DFT results

Q: What does PBE give for NiPtGeSi (Pmn2$_{1}$) (under biaxial strain of +2.4% in the (100) plane)?
A: The maximum first-shell bond length around nickel is 3.030 Å and the relative change in the (100) interplanar spacing is -2.952 %.

Q: What does r²SCAN give for KYNb2O6 (P4/mmm)?
A: The formation energy is -2.9 eV atom⁻¹.

Task: estimate the PBE result for Ga$_{3}$Sc$_{4}$BN$_{8}$ (Pm) (at the lattice parameters of In$_{4}$Ga$_{3}$BN$_{8}$).
Answer: calculated VBM–CBM gap 1.5 eV

Q: What does PET-MAD-S 1.6 (machine-learned potential) give for Heusler InAg$_{2}$Li?
A: The polycrystalline shear modulus in the Voigt-Reuss-Hill approximation is 17.34 GPa, the VRH-averaged elastic modulus E is 47.67 GPa, the C$_{11}$ is 68.96 GPa, the C$_{12}$ is 60.38 GPa, the C$_{44}$ is 39.57 GPa and the Poisson's ratio (Voigt–Reuss–Hill average) is 0.374.

Q: What does PBE give for a nanosheet of GeBiSbS$_{4}$ (remark: doubtful)?
A: The electron affinity χ is 5.8 eV.

Task: estimate the LDA result for wurtzite CdS (P6$_{3}$mc) (under biaxial strain of -1.6% in the (0001) plane).
Answer: calculated VBM–CBM gap 0.9 eV
Measurements on unstrained CdS (P63mc) find a band gap of 2.42 eV.

Q: What does SevenNet-0 (machine-learned potential) give for Sn$_{2}$CSiO$_{8}$ (Cmmm)?
A: The polycrystalline shear modulus in the Voigt-Reuss-Hill approximation is 35.79 GPa and the VRH-averaged elastic modulus E is 94.75 GPa.

Q: What does WC give for Ca$_{3}$AsTaO$_{7}$ (I4mm) (remark: doubtful: it includes the strain energy of another functional's geometry)?
A: The formation energy is -2.5 eV atom⁻¹.

Q: What does rev-vdW-DF2 give for ordered Ge$_{1.5}$Si$_{1.5}$N$_{4}$ (Pm)?
A: The m$_{h}$* (harmonic average over directions) is 1.248 m₀.

Task: estimate the SevenNet-l3i5 (machine-learned potential) result for Cr$_{2}$ZrN$_{3}$ (Immm) (remark: without LO-TO splitting).
Answer: ω$_{max}$(Γ) 512 1/cm

Q: What does r²SCAN give for Mo$_{3}$C$_{2}$ (P6$_{3}$/mmc)?
A: The atomic volume is 12 Å³/atom.

Q: What does SevenNet-0 (machine-learned potential) give for GaVO4 (P-421m)?
A: The minimum optical phonon frequency ω$_{min}$ at the Γ point (imaginary modes negative) is -105.8 1/cm.

Q: What does PBEsol give for cubic Cu$_{2}$S (remark: doubtful)?
A: The C$_{11}$ is 130.7 GPa, the C$_{12}$ is 103.8 GPa, the Poisson's ratio (Voigt–Reuss–Hill average) is 0.399 and the polycrystalline longitudinal sound velocity is 4.756 km/s.

Q: What does PBE+D3(BJ) give for ordered GaSe$_{0.5}$S$_{0.5}$ (P$\bar{6}$m2)?
A: The atomic volume is 23 Å³/atom.

Q: What does r²SCAN give for Ge$_{2}$Si (I$\bar{4}$m2)?
A: The atomic volume is 22 Å³/atom.

Q: What does SevenNet-0+D3(BJ) (machine-learned potential) give for ordered Ga$_{0.5}$In$_{1.5}$O$_{3}$ (R3)?
A: The atomic volume is 12 Å³/atom.